Calculated properties

Experiment gives WV2O6 (P42/mnm) an ordered moment of 0.9 μB (for V, neutron powder diffraction). r²SCAN gives WV2O6 (space group P42/mnm) a density of states within about 0.4 eV of the Fermi level of 0.369 states/eV per atom, a spin polarisation near the Fermi level of 99.24 % and a largest spin moment on one atom of 1.565 μB.
r²SCAN predicts that Ba3FeSb2O6 (space group #164) (remark: not the ground state; doubtful) has a density of states within about 0.4 eV of the Fermi level of 0.299 states/eV per atom and a spin polarisation near the Fermi level of -33.17 %.